DFT results

When 2H-ScCuO2 (space group P63/mmc) is calculated with rigid-ion Morse (force field), the volume is 12.7 Å³/atom. As measured, ScCuO2 (P63/mmc) has a volume of 12.78 Å³/atom (200 K, diffraction).